Q: What does MACE-MPA-0 (machine-learned potential) give for Ca$_2$ZrPdO$_6$ in Fm$\bar{3}$m?
A: The formation energy per atom is -2.4 eV/atom.

Task: estimate the PBEsol result for Hf$_3$TiAu$_6$ in Amm2.
Answer: magnetization M 0.1 μB/atom

Task: estimate the HSE06 result for MgCuHfO$_4$ in Imma (remark: doubtful).
Answer: calculated band gap 2.5 eV

Q: What does SevenNet-l3i5 (machine-learned potential) give for LuCu$_6$S$_8$ in Fm$\bar{3}$m?
A: The average volume per atom is 23 Å³ per atom.

Task: estimate the PBEsol result for Co$_7$Sn in Fm$\bar{3}$m.
Answer: crystal density 9.601 g cm⁻³, mean nearest-neighbour distance 2.533 Å, cell length a 7.163 Å and avg. NN distance at the Co site (12 neighbors) 2.533 Å

Task: estimate the r²SCAN+SOC result for Sc$_2$Y$_2$GaAs$_5$ in R$\bar{3}$m.
Answer: N(E) within ~0.2 eV of E$_F$ 0.162 states/eV per atom

Task: estimate the PBEsol result for PdFeOTe in Pmmn (parallel magnetic moments).
Answer: cell length a 3.876 Å, cell length b 3.876 Å, lattice parameter c 8.275 Å, crystal density 8.169 g cm⁻³ and mean nearest-neighbour distance 2.328 Å

Task: estimate the PBEsol result for ZrTiSn$_2$S$_8$ in C2/m.
Answer: formation energy per atom -0.9 eV/atom

Q: What does PBEsol give for RhCo$_7$ in Fm$\bar{3}$m?
A: The N(E) within ~0.2 eV of E$_F$ is 1.270 states/eV per atom, the spin polarization around the Fermi energy is -57.61 %, the arithmetic mean of the Voigt and Reuss shear moduli is 116.2 GPa, the E$_{VRH}$ is 299.6 GPa, the C11 is 330.7 GPa and the C12 is 190.3 GPa.

Task: estimate the HSE06 result for Cs$_4$AuI$_2$Cl in P$\bar{1}$ (using the Rb$_4$AuI$_2$Cl cell parameters).
Answer: calculated band gap 3.9 eV

Q: What does r2SCAN give for TaVIr$_{10}$ in Imm2 ((001) biaxial strain, ε = +1.2%)?
A: The cell length a is 8.366 Å, the cell length b is 8.867 Å, the lattice parameter c is 4.732 Å, the crystal density is 20.38 g cm⁻³, the mean nearest-neighbour distance is 2.703 Å and the d$_{min}$(Ta–first shell) is 2.751 Å.

Q: What does rev-vdW-DF2 give for rhombohedral sulphur?
A: The average volume per atom is 23 Å³ per atom.
Experimentally, S (R-3) has a volume of 23.56 Å³/atom (183 K, diffraction).